DFT results

GW (G0W0@PBE) run on NaLiS₂ (space group P6₃/mmc), +3% (0001) biaxial strain finished: theoretical minimum direct band gap = 2.769 eV
PBE+D3(BJ) run on MoSeS (space group C2/m), +2% biaxial strain in the (100) plane, other dimensions held finished: theoretical minimum direct band gap = 1.302 eV
DFT-PBEsol run on HfZr₂SnO₈ (space group Amm2), shear strain of +2.25% between the [001] and [100] directions finished: theoretical minimum direct band gap = 2.993 eV
rSCAN run on trigonal elemental selenium finished: theoretical minimum direct band gap = 0.714 eV; vs lab value: smallest direct gap = 1.95 eV (at an unstated temperature)
revPBE run on BiScAl₂O₆ (space group R3) finished: theoretical minimum direct band gap = 3.093 eV
B3LYP+D3(BJ)-ATM run on ScBa₂NbO₆ (space group P4/mmm), +3% (001) biaxial strain finished: theoretical minimum direct band gap = 2.272 eV
DFT-PBE run on Sc2GaAlO6 (space group Cm) finished: theoretical minimum direct band gap = 2.902 eV
r2SCAN+rVV10 run on CaPbTi2O6 (space group Pmm2) finished: theoretical minimum direct band gap = 3.109 eV
r2SCAN+rVV10 run on ZrTiS3Se (space group P3m1), +1.8% shear strain between [1-100] and [0001] finished: theoretical minimum direct band gap = 0.425 eV
HSE06@PBE run on TlYTe₂ (space group I4/mcm) finished: theoretical minimum direct band gap = 1.768 eV
r2SCAN+D3(BJ) run on As₂Se₃ (diarsenic triselenide) (space group C2/m), at the lattice parameters of As₂Te₃ finished: theoretical minimum direct band gap = 0.534 eV; vs lab value: unstrained As2Se3 (phase not stated): smallest direct gap = 2.2 eV (single crystal, optical absorption and photoconduction)
DFT-PBEsol run on cubic PbHfO3 (space group Pm-3m) finished: theoretical minimum direct band gap = 2.349 eV; vs lab value: PbHfO3 (perovskite, Pbam): band gap = 3.4 eV (optical measurement)
HSE06@PBE run on InAl₂P₃ (space group Cmc2₁) finished: theoretical minimum direct band gap = 2.650 eV
DFT-PBEsol run on Ga₂PAs (space group P3m1), shear strain of +1.5% between the [112̄0] and [11̄00] directions finished: theoretical minimum direct band gap = 0.777 eV; vs lab value: GaP0.5As0.5 (alloy, F-43m): smallest direct gap = 2.04 eV (polycrystal, 1e+17 carriers per cm³, 300 K, electroreflectance)
DFT-PBEsol run on LiI (space group Fm-3m) finished: theoretical minimum direct band gap = 4.347 eV; vs lab value: band gap = 5.9 eV
DFT-PBEsol run on Ba₃SnTi₂O₉ (space group Cmmm) finished: theoretical minimum direct band gap = 2.435 eV
PBE0 run on WMo2Si6 (space group C222), -1.6% uniaxial strain along [001] finished: theoretical minimum direct band gap = 1.669 eV
PBE+D3 run on In₂Ga₂Se₃Te (space group P3m1) finished: theoretical minimum direct band gap = 0.286 eV
PBEsol0 run on Mg₃ZnO₄ (space group R3̄m) finished: theoretical minimum direct band gap = 5.870 eV
rVV10 run on Sc₂InGaSe₆ (space group R3), +1% (0001) biaxial strain finished: theoretical minimum direct band gap = 0.455 eV
HSE06@PBE run on MgS (magnesium monosulfide) (space group P6₃mc) finished: theoretical minimum direct band gap = 4.496 eV
PBE0@PBE run on CdGe₂I₆ (space group P3̄m1), +2% (0001) biaxial strain finished: theoretical minimum direct band gap = 3.374 eV
PBE0@PBE run on Mg₄SnSiO₈ (space group F4̄3m), +3% (001) biaxial strain finished: theoretical minimum direct band gap = 5.233 eV
B3LYP run on Li₂AsBiO₆ (space group R3) finished: theoretical minimum direct band gap = 3.528 eV